Compound  Space group  System  Theory  Remark  Result  experiment
cinnabar-type mercury selenide  -  -  DFT-PBEsol  without LO-TO splitting  highest zone-center phonon 210 cm⁻¹  HgSe (F-43m): highest zone-centre phonon 133 cm⁻¹ (90 K, Raman scattering)
Sr2IrVO6  I4/m  -  optB88-vdW  doubtful: it includes the strain energy of another functional's geometry  formation energy -2.60 eV per atom  -
B3AsSb2  P3m1  -  HSEsol  -  calculated band gap 0.92 eV  -
half-Heusler MgCuSb  -  -0.75% biaxial strain in the (001) plane  DFT-PBEsol  -  density 5.988 g/cm³; mean distance to the nearest neighbour 2.663 Å; shortest distance from Mg to its first shell of neighbours 2.663 Å; longest distance from Mg to its first shell of neighbours 2.663 Å; strain normal to the (001) plane 0.659 %  -
GaAl2Sb3  Imm2  -  DFT-PBE  -  hole mass (harmonic mean over directions) 0.108 m_e  -
MgIn3  I4/mmm  -  DFT-PBE  -  density 6.013 g/cm³; mean distance to the nearest neighbour 3.257 Å; lattice constant a 4.606 Å; lattice constant c 9.599 Å; shortest distance from In to another atom 3.257 Å  -
LiScBi2O7  C2  -  DFT-r2SCAN  doubtful  hole mass (harmonic mean over directions) 2.395 m_e  -
selenium  P3_121  +2% biaxial strain in the (0001) plane  PBE+D3(BJ)  -  calculated smallest direct gap 0.709 eV  unstrained Se (P3221): smallest direct gap 1.95 eV (at an unstated temperature)